DFT results

Formula & Symmetry & System & Functional & Theoretical bandgap [eV] & experimental value \\
\hline
NaAl11O17 & P63/mmc & - & r2SCANh & 6.37 & band gap 6.0 eV (β-alumina) \\
NiPS$_3$ (nickel phosphorus trisulfide) & C2/m & structure relaxed with r2SCAN+rVV10 & CAM-B3LYP & 5.82 & band gap 1.6 eV \\